First-principles data

Within mBEEF, GaAlB2N4 [R3m] is found to have an energy of formation of -0.83 eV/atom.
Within r²SCAN, V3Cr [Fm-3m] is found to have a density of states within about 0.4 eV of the Fermi level of 1.353 states/eV per atom, a highest zone-centre vibration of the computed cell of 298.4 cm⁻¹ and an energy of mixing from V and Cr in the Im-3m structure of -27.43 meV/atom.
sodium lithium strontium sulfide (NaLi₃Sr₂S₄) [Cm, no. 8] was studied in GGA-PBEsol (remark: doubtful), where its mean electron mass equals 0.67 m_e.
Within DFT-LDA, Pb₄Te₂Br₃Cl [Cm, no. 8] is found to have a highest zone-centre vibration of the computed cell of 159.1 cm⁻¹.
strontium gold phosphide (Sr₂AuP) [R3̄m, no. 166] was studied in GGA-PBEsol, where its shear modulus (Hill average) equals 18.86 GPa, its Young's modulus (Hill average) equals 47.98 GPa, its elastic constant C11 equals 69.13 GPa, its elastic constant C12 equals 21.75 GPa and its elastic constant C13 equals 28.25 GPa.
Within GGA-PBEsol, CaH₄O₂BrCl [Cm, no. 8] is found to have a static permittivity of 4.6.
Ca3ZnO4 [Pm] was studied in r²SCAN (remark: without LO-TO splitting), where its top optical phonon equals 519 cm-1.
Within mTASK, barium magnesium oxide (Ba₃MgO₄) [Pm3̄m, no. 221] is found to have a mean electron mass of 0.37 m_e.
As measured, BaIn2O4 (monoclinic, P21/c) has a band gap of 2.8 eV (powder, diffuse reflectance). BaIn2O4 [Fd-3m] was studied in DSH, where its theoretical smallest direct gap equals 4.418 eV.
Within MACE-MPA-0+D3(BJ) (machine-learned potential), Na₂N₂C₂SO [Pm, no. 6] is found to have an energy of formation of -0.72 eV/atom.
Mn3PdC [Pm-3m] was studied in GGA-PBEsol (remark: not the ground state; without LO-TO splitting), where its top optical phonon equals 665 cm-1.
MoSi2-type AlCr₂ (biaxially strained by -1.6% in the (110) plane) was studied in HSE, where its theoretical band gap equals 0.00 eV.
InAlAsSb [Pmm2] (-3.6% biaxial strain in the (100) plane) was studied in HSE, where its theoretical smallest direct gap equals 0.967 eV.
Rh₃P₃I₅Cl [P31m, no. 157] was studied in vdW-DF2, where its energy of formation equals -0.50 eV/atom.
Within SCAN+rVV10, Zn₃CdSe₂Te₂ [R3m, no. 160] is found to have an energy of formation of -0.53 eV/atom.
Zn3GeAl [P63mc] was studied in r²SCAN, where its volume equals 15.7 Å³/atom.